With GFN1-xTB (tight binding), we obtain for GaAl2As3 (Cm, #8) (Cm order with 44% unlike pairs) a volume of 22 Å³/atom.

With DFT-r2SCAN, we obtain for ordered AlP0.5As0.5 (R3m, #160) a volume of 22 Å³/atom.

Calculations on ScZnAlO4 (R3m, #160) (+1% biaxial strain in the (0001) plane) with DFT-PBEsol yield a strain normal to the (0001) plane of -0.862 %.

Calculations on paraelectric LiNbO3 with AM05 yield a computed band gap of 2.5 eV. Measurements on LiNbO3 (R3c) find a band gap of 4.19 eV (ultraviolet reflectivity).

With DFT-PBEsol, we obtain for β-Hf a density of 13.87 g/cm³, a mean distance to the nearest neighbour of 3.028 Å, a lattice constant a of 3.496 Å and a mean distance from the Hf site to its 8 nearest neighbours of 3.028 Å. Experimentally, it has a density of 12.61 g/cm³ (bcc, 2273 K) and a = 3.62 Å (β, cubic, high-temperature phase).

With DFT (LDA), we obtain for c-Si a computed band gap of 0.5 eV. Measurements on it find a band gap of 1.11 eV (300 K).

With DFT-r2SCAN, we obtain for GeTe (Fm-3m, #225) (on the lattice of MnTe) a bulk modulus of 64 GPa. In the lab, unstrained GeTe (R3m) shows a bulk modulus of 35 GPa (synchrotron powder XRD in a diamond anvil cell).

With SevenNet-l3i5 (machine-learned potential), we obtain for tetragonal Ru2Si3 (+1.5% biaxial strain in the (001) plane) an energy relative to the unstrained cell of 5.908 meV/atom and a mean in-plane stress, positive in tension of 4.550 GPa.

With DFT-PBEsol, we obtain for half-Heusler LiZnAs a volume of 17 Å³/atom.

With HSE06@PBE, we obtain for ordered Sn0.5Ge0.5O2 (I-4m2, #119) (+2.4% uniaxial strain along [001], other dimensions held) a computed smallest direct gap of 2.851 eV.

Calculations on ordered Hf0.5Ti0.5S2 (P-3m1, #164) (+2% biaxial strain in the (0001) plane, other dimensions held) with DFT (LDA) yield an energy relative to the unstrained cell of 7.527 meV/atom and a mean in-plane stress, positive in tension of 3.388 GPa.

With DFT-r2SCAN, we obtain for Pb3Zr2TiO9 (Pm, #6) a hole mass (harmonic mean over directions) of 0.596 m_e.

With DFT-PBE, we obtain for Sc2InGaS6 (P-3m1, #164) a volume of 23 Å³/atom.

Calculations on ordered Na0.25Li0.75H (Pmmm, #47) with DFT-PBE yield a hole mass (harmonic mean over directions) of 0.673 m_e, a shear modulus (Hill average) of 31.56 GPa, a Young's modulus (Hill average) of 71.12 GPa, a Poisson's ratio (Hill average) of 0.127 and a longitudinal speed of sound in a polycrystal of 8.460 km/s.

With PET-OMat-S (machine-learned potential), we obtain for L12 LuPt3 a formation energy of -1.1 eV/atom.

Calculations on ZrPtS4 (P2/m, #10) with vdW-DF-C09 (remark: doubtful: it includes the strain energy of another functional's geometry) yield a formation energy of -1.1 eV/atom.